We ran DFT (PBEsol) on Ge2Si (I-4m2) (+2% biaxial strain in the (110) plane, other dimensions held) and found that its hole mass (harmonic mean over directions) is 0.070 m_e, its energy relative to the unstrained cell is 9.388 meV/atom and its mean in-plane stress, positive in tension is 3.307 GPa.

When rhombohedral Li₂O₈Pd₃Te (R-3m) is calculated with SevenNet-l3i5 (machine-learned potential) (remark: without LO-TO splitting), the highest zone-center phonon is 619 cm-1.

We ran DFT (PBEsol) on tetragonal C₂CrNb (P4/mmm) and found that its elastic constant C12 is 194.0 GPa, its elastic constant C13 is 113.3 GPa, its elastic constant C33 is 605.1 GPa, its elastic constant C44 is 145.8 GPa and its largest spin moment on one atom is 1.766 μB.

We ran DFT (PBE) on monoclinic Cu₃F₇Na (C2/c) (biaxial ε_∥ = -1.5%, (010) plane) (remark: doubtful) and found that its longest distance from F to its first shell of neighbours is 1.959 Å and its strain normal to the (010) plane is 1.477 %.

When orthorhombic Cd₂Hg₂SSeTe₂ (Pmm2) is calculated with DFT (PBEsol), the lattice constant a is 4.416 Å, the lattice constant b is 8.858 Å, the lattice constant c is 6.207 Å, the density is 6.785 g/cm³, the mean distance to the nearest neighbour is 2.644 Å and the shortest distance from Se to its first shell of neighbours is 2.647 Å.

We ran GW (G0W0 from LDA) on orthorhombic ordered Sn₀.₅Si₀.₅O₂ (Cmmm) (biaxial ε_∥ = -0.75%, (010) plane) and found that its calculated band gap is 4.5 eV.

We ran PET-OMat-S (machine-learned potential) on rhombohedral CdMg₂S₈Zn₅ (R3m) and found that its volume is 22 Å³/atom.

When hexagonal AlMn₂P₃ (P-6m2) (under an applied pressure of 9 GPa) is calculated with r2SCAN meta-GGA, the density of states within about 0.2 eV of the Fermi level is 0.671 states/eV per atom.

In the lab, unstrained NiAl (CsCl structure, Pm-3m) shows a band gap of 0 eV (metallic, no gap). When β-nickel monoaluminide (+2% [111] uniaxial strain) is calculated with DFT-LDA, the calculated band gap is 0.0 eV.

When beta-GaSe (P63/mmc) is calculated with DFT-LDA, the lowest optical phonon at the zone centre (negative if imaginary) is 11.73 cm⁻¹.

When trigonal ordered Hg₀.₂₅Zn₀.₇₅S (P3m1) (sheared by +3.38% between the [1-100] and [11-20] axes) is calculated with r2SCAN meta-GGA, the electron effective mass is 0.17 m_e.

When cubic Cl₃CsIRb₃ (Pm-3m) (+1% [110] uniaxial strain) is calculated with HSE06@PBE, the calculated band gap is 5.4 eV.

Experiment gives unstrained LiAlO2 (P41212) a volume of 10.43 Å³/atom (345 K, diffraction). We ran PBEsol+D3(BJ) on layered α-lithium aluminate (biaxial ε_∥ = -0.75%, (0001) plane) and found that its volume is 8 Å³/atom.

We ran DFT (PBE) on tetragonal BiCa₄OP (I4mm) (ε_biax = +1% in the (100) plane, all other strains zero) (remark: without LO-TO splitting) and found that its highest zone-center phonon is 349 cm-1.

When orthorhombic S₄SnV (Cmmm) (under an applied pressure of 0.5 GPa) is calculated with DFT-LDA, the magnetic moment is 0.2 μB/atom.

When trigonal C₇Si (P3m1) is calculated with r2SCAN meta-GGA, the bulk modulus is 348 GPa.

We ran DFT (PBEsol) on tetragonal aluminum niobate (P-4m2) (under an applied pressure of 20 GPa) and found that its change in volume is -8.118 %.

We ran PBE+D3(BJ) on BiSb3SeTe5 (Cm) (-3% biaxial strain in the (100) plane) and found that its volume is 30 Å³/atom.

We ran HSE06 hybrid DFT on triclinic Al₂As₄Ga₃InP₂ (P1) (P1 chemical order, 36% hetero-pairs) and found that its calculated band gap is 1.9 eV.

When macedonite (lead titanate) (biaxial ε_∥ = +2%, (001) plane) is calculated with PBE+U, the calculated smallest direct gap is 2.284 eV.

When LiTiO2 (Fm-3m) is measured, the density is 3.8 g/cm³ (powder, cubic, disordered Li and Ti). When LiTiO2 (P4/mmm) is calculated with DFT (PBEsol), the lattice constant a is 2.930 Å, the lattice constant c is 3.946 Å, the density is 4.254 g/cm³ and the mean distance to the nearest neighbour is 1.973 Å.

We ran MEAM (force field) on orthorhombic Co₃Fe₂Ni₃ (Pmmm) and found that its volume is 11 Å³/atom.

We ran DFT (PBE) on trigonal Ba₂S₆VZr (P-3m1) (biaxial ε_∥ = -1.5%, (11-20) plane) and found that its strain normal to the (11-20) plane is 0.979 %.

When trigonal ordered Si₀.₅Sn₀.₅ (P3m1) (ε_biax = +2% in the (11-20) plane, all other strains zero) is calculated with DFT (PBEsol), the mean distance to the nearest neighbour is 2.548 Å, the shortest distance from Si to its first shell of neighbours is 2.380 Å and the longest distance from Si to its first shell of neighbours is 2.629 Å.

When thortveitite-type indium disilicate (biaxial ε_∥ = +1%, (001) plane) is calculated with DFT (PBEsol), the electron effective mass is 0.35 m_e.

When TiSi2O6 (C222) (+0.75% biaxial strain in the (001) plane) is calculated with DFT (PBE), the calculated smallest direct gap is 4.117 eV.

When trigonal AsSbSi₂Te₅ (P3m1) (P3m1 chemical order, 40% hetero-pairs) is calculated with DFT-LDA, the calculated band gap is 0.0 eV.

We ran PET-OMAD-S (machine-learned potential) on wurtzite Si₀.₅Ge₀.₅ (P6₃mc) and found that its energy relative to the R-3m structure is 5.05 meV/atom.

When trigonal C₂HfN₂Ta₃ (P3m1) (-1.6% [0001] uniaxial strain) is calculated with DFT (PBE), the lattice constant a is 3.100 Å, the lattice constant c is 11.18 Å, the density is 13.80 g/cm³, the mean distance to the nearest neighbour is 2.260 Å, the shortest distance from C to its first shell of neighbours is 2.226 Å and the longest distance from C to its first shell of neighbours is 2.297 Å.

When HfTa2Mo3C6 (Pm) (+3.6% shear strain between [001] and [010]) is calculated with DFT (PBEsol), the mean distance to the nearest neighbour is 2.146 Å, the shortest distance from Ta to its first shell of neighbours is 2.141 Å and the longest distance from Ta to its first shell of neighbours is 2.264 Å.

We ran DFT (PBEsol) on tetragonal CFe₆Ga₂ (P4/mmm) (biaxial ε_∥ = -1.2%, (100) plane) and found that its density of states within about 0.2 eV of the Fermi level is 0.757 states/eV per atom, its spin polarisation near the Fermi level is -59.82 %, its largest spin moment on one atom is 2.197 μB and its mean in-plane stress, positive in tension is -5.070 GPa.

When Ru3Ni2Ge2Si3 (Cmmm) is calculated with DFT-LDA, the density of states within about 0.2 eV of the Fermi level is 0.323 states/eV per atom.